As1 Ga1 In1 P1 (space group No. 8), biaxially strained by -2% in the (010) plane
functional: SCAN
electron effective mass: 0.07 m_e

zinc blende indium phosphide
functional: r²SCAN
shear modulus (Hill average): 34.83 GPa
Young's modulus (Hill average): 88.75 GPa
elastic constant C11: 95.33 GPa
elastic constant C12: 50.51 GPa
elastic constant C44: 46.81 GPa
experimental value: shear modulus = 33 GPa, Young's modulus = 92 GPa (zincblende, single crystal, 300 K, any direction within (111) plane, derived from measured elastic constants, ultrasound velocity), C11 = 101.1 GPa, C12 = 56.1 GPa, C44 = 46 GPa (cubic ZnS structure)

Sn2GeSiO8 (space group Pmmm)
functional: PBE+D3(BJ)
remark: doubtful: it includes the strain energy of another functional's geometry
formation energy: -1.72 eV/atom

Al2 Mg3 S6 (space group No. 146)
functional: HSE06@PBE
theoretical band gap: 4.09 eV

Cu7 In1 O4 (space group No. 12)
functional: r²SCAN
lowest optical phonon at the zone centre (negative if imaginary): 33.72 cm⁻¹

I2 Na1 Tl1 (space group No. 123)
functional: PBE
remark: doubtful
electron effective mass: 0.46 m_e

wurtzite SiGe (space group No. 186), under uniaxial strain of -2% in the [1-100] direction
functional: Tersoff (force field)
volume: 21.0 Å³/atom

layered lithium nickel oxide, biaxially strained by +3.6% in the (0001) plane
functional: PBEsol
magnetic moment: 0.25 μB/atom